* orthorhombic tungsten monophosphide: DFT (PBEsol) calculated energy gap 0.00 eV; vs experiment: band gap 0 eV (a metal, no gap)
* PbTe3 (space group #11): HSE06 hybrid DFT calculated energy gap 0.51 eV